First-principles data

1. Na2BaMnV2O8 (P-3): r2SCAN+U calculated smallest direct gap 2.79 eV, bandgap calculated with spin–orbit coupling (SOC) 2.74 eV
2. Sr3WN4 (Pmn21), neutral N vacancy: r2SCAN meta-GGA total magnetic moment change ΔM upon vacancy formation 1 Bohr magnetons
3. (001)-oriented KLaTiO4 surface (P4/nmm): HSE06, as a correction to r2SCAN+rVV10 ionization energy (HSE06) 4.78 eV, electron affinity χ calculated with HSE06 0.63 eV
4. Hf11N12 (P-1): r2SCAN meta-GGA elongation of the Wulff polyhedron 1.03, equilibrium morphology flatness 1.107, surface area fraction of the dominant form on the equilibrium crystal shape 36 %, weighted surface energy of the Wulff shape 1.61 J/m^2, 5 nm particle formation energy -1.735 eV atom⁻¹, sphericity of the equilibrium crystal shape 0.82
5. zircon (ZrSiO4), (100) facet: G0W0@r2SCAN, with the vacuum from r2SCAN G0W0 electron affinity of the most stable surface 2.28 eV, ionisation potential of the most stable crystal face from one-shot GW 9.58 eV
6. clinopyroxene MgGeO3 (C2/c): HSE06 hybrid DFT ΔEf -2.22 eV atom⁻¹; vs experiment: MgGeO3 (phase not stated): formation enthalpy -1208.3 kJ/mol, or -2.5046 eV/atom (298 K)
7. YSiTe3 (P-31m): HSE06 hybrid DFT calculated smallest direct gap 1.72 eV, bandgap calculated with spin–orbit coupling (SOC) 1.22 eV
8. (104)-oriented Fe5Pt3 surface (P4/mmm): r2SCAN meta-GGA WF 4.76 eV
9. ZnGa4Sb4Te (R3m): r2SCAN meta-GGA total magnetic moment per atom 0.00 Bohr magnetons per atom
10. ScZr2Sb (P42/mmc): r2SCAN+rVV10 volume 22.0 Å3/atom
11. VOBr (vanadium(III) oxybromide) (Pmmn): r2SCAN+rVV10 volume 17.9 Å3/atom; vs experiment: volume 17.92 Å³/atom (diffraction)
12. YTh5 (Cmmm): r2SCAN meta-GGA modulus of rigidity (G) 35 GPa, modulus of elasticity in tension 85 GPa